| Compound | Space group | Case | Functional | Remark | Result | experiment |
|---|---|---|---|---|---|---|
| NiAs-type NbS | - | starting prototype: NiAs | MS-PBEl | - | mean density of states in a window of roughly ±0.2 eV centred on EF 0.654 states/eV per atom; average Fermi velocity 5.521 10⁵ m/s | - |
| ReHfSe3Te | P3m1 | - | r²SCAN+rVV10 | doubtful | heat of formation -0.69 eV per atom | - |
| Mo5Nb4Ta | P4/mmm | - | r2SCAN meta-GGA | doubtful | mean density of states in a window of roughly ±0.2 eV centred on EF 0.651 states/eV per atom | - |
| MnB2 | P6/mmm | uniaxial [0001] strain of +1.2% | mTASK | - | mean density of states in a window of roughly ±0.4 eV centred on EF 0.088 states/eV per atom; highest spin magnetic moment among all atomic sites 3.328 μB | unstrained MnB2 (P6/mmm): ordered moment = 2.6 μB (powder, for Mn, neutron diffraction) |
| cubic perovskite NbBaO3 | - | biaxially strained by +0.5% in the (111) plane | PET-MAD-S 1.6 (machine-learned potential) | - | average volume per atom 13.9 Å³/atom | unstrained NbBaO3 (Pm-3m): volume = 13.18 Å³/atom (diffraction) |
| MgSiBi2 | P4/mmm | - | PET-OMat-S (machine-learned potential) | without LO-TO splitting | maximum zone-center phonon frequency (no LO-TO splitting) 146 1/cm | - |
| V3Mn5 | Cmmm | - | AM05 | doubtful | mean density of states in a window of roughly ±0.2 eV centred on EF 1.079 states/eV per atom; spin polarisation near the Fermi level -24.60 %; highest spin magnetic moment among all atomic sites 2.971 μB | - |
| Pb2GeF8 | C2/m | - | r2SCAN meta-GGA | - | average nearest-neighbor distance at the 8-coordinate Pb site 2.579 angstrom | - |
| MgY2Pd3 | P4/mmm | - | HSE06 hybrid DFT | without LO-TO splitting | maximum zone-center phonon frequency (no LO-TO splitting) 255 1/cm | - |
| Sc5RbTe4Se4 | Cm | biaxially strained by +1.2% in the (001) plane | DFT-LDA | - | calculated E_gap 0.53 eV | - |
| InMnNb2 | P4/mmm | biaxially strained by -1.5% in the (001) plane, cell otherwise fixed | PBEsol+DMFT | - | largest paramagnetic-state d-shell local moment at long times 0.282 μB; largest instantaneous d-electron local moment 1.876 μB; quasiparticle mass enhancement 1.247 | - |
| CrTi2CN2 | Fmm2 | at p = 12 GPa | HSE06 hybrid DFT | - | calculated E_gap 0.00 eV | - |